Computed values

IrV, thin (110)-oriented layer, ~8 Å thick, outermost Ir replaced by Pt by r²SCAN (remark: doubtful) => calculated energy gap 0.00 eV
W in Im-3m, (110) surface, 6.8 Å film by GGA-PBE => calculated energy gap 0.00 eV; vs observed: bulk W (Im-3m): band gap = 0 eV (a metal, no gap)